r²SCAN gives Ti3Pt5 in P4/mmm a DOS within ~0.2 eV of E_F of 0.447 states/eV per atom.
Experiment gives Ir (Fm-3m) a product of resistivity and mean free path of 3.8 10⁻¹⁶ Ω m² (film, 295 K, by Fuchs' model, Fuchs-Sondheimer fit of resistivity against thickness). r²SCAN predicts that fcc Ir in Fm-3m has a DOS within ~0.2 eV of E_F of 0.890 states/eV per atom, an average electron speed at the Fermi level of 8.088 10⁵ m/s, a free-carrier plasma energy averaged over all directions of 10.78 eV and an orientationally averaged ρλ figure of merit of 3.740 10⁻¹⁶ Ω m².